First-principles data

Calculations on As incorporated on the Te sublattice in a sheet of TiSTe (substituted fraction x = 1/12) with PBEsol (remark: doubtful) yield an electron work function of 5.15 eV.
Calculations on triclinic GeCSi4(110) [P-1] (9.2 Å thick) with PBEsol yield an electron work function of 4.59 eV.
With r²SCAN, we obtain for cubic Li3In(110) [Fm-3m] (9.4 Å thick) an electron work function of 3.65 eV.
With PW91, we obtain for Sb incorporated on the Te sublattice (site 2 of 2) in a sheet of Ge4Te3Se (16.7% Sb substitution) (remark: doubtful) an electron work function of 4.47 eV.
Calculations on the (001) surface of Ti2Ag [I4/mmm] (6.0 Å film) with PBE yield an electron work function of 3.99 eV.
With LDA, we obtain for orthorhombic WTiO4(100) [Pmma] (3.9 Å thick) an electron work function of 4.91 eV.
Measurements on BaFe2As2 (122-type iron arsenide, I4/mmm) find a work function of 1.8 eV ((001) face, photoemission spectroscopy). Calculations on tetragonal barium iron arsenide(101) (3.8 Å thick) with PBEsol (remark: doubtful) yield an electron work function of 4.28 eV.
Experimentally, FeTe (P4/nmm) has a work function of 4.43 eV (film, 10 layers, (001) face, UPS). Calculations on hexagonal ferrous telluride(10-10) [P63/mmc] (10.7 Å thick) with LDA yield an electron work function of 4.77 eV.
With PBEsol, we obtain for a (100) slab of manganese monophosphide (roughly 10 Å in thickness, outermost P sites occupied by B) an electron work function of 4.98 eV.
Calculations on tetragonal Fe2CoNi(110) [P4/mmm] (6.2 Å thick) with PBE yield an electron work function of 4.77 eV.
Calculations on β-MoNi4(110) (8.1 Å thick) with vdW-DF2 yield an electron work function of 4.45 eV.
Calculations on a nanosheet of AlNbTe4 with PBE yield an electron work function of 4.80 eV.
With PBEsol, we obtain for orthorhombic SnHf3O8(001) [Immm] (3.4 Å thick) an electron work function of 5.92 eV.
Calculations on the (001) surface of Ta2NbSi6 [C222] (19.7 Å film) with RPBE yield an electron work function of 3.89 eV.
With rVV10, we obtain for a sheet of VNi3Te8 [C2/m] (1 layer) an electron work function of 4.77 eV.
Calculations on zinc-blende gallium bismide(110) [F-43m] (11.2 Å thick) with PBEsol yield an electron work function of 4.11 eV.
Calculations on the (010) surface of CoPtSi2 [Pmc21] (17.7 Å film) with LDA yield an electron work function of 4.78 eV.
With LDA, we obtain for a nanosheet of monoclinic TaPtAs2Br2 [Pm] (2L) (remark: doubtful) an electron work function of 5.19 eV.
Calculations on the (010) surface of 2-MnP4 [P-1] (10.8 Å film) with PBE (remark: doubtful) yield an electron work function of 5.21 eV.
With PBEsol, we obtain for the (010) surface of FeNiB2 [Amm2] (4.3 Å film) an electron work function of 4.86 eV.
With LDA, we obtain for orthorhombic CaSn(010) [Cmcm] (11.5 Å thick) an electron work function of 2.76 eV.
Calculations on tetragonal Li2AgSn2(001) [I41/amd] (14.9 Å thick) with PBEsol yield an electron work function of 3.98 eV.
Calculations on tetragonal NiFe(110) [P4/mmm] (5.1 Å thick) with PBE yield an electron work function of 4.33 eV.
With PBE, we obtain for trigonal In3TeSeS(11-20) [P3m1] (8.3 Å thick) an electron work function of 4.21 eV.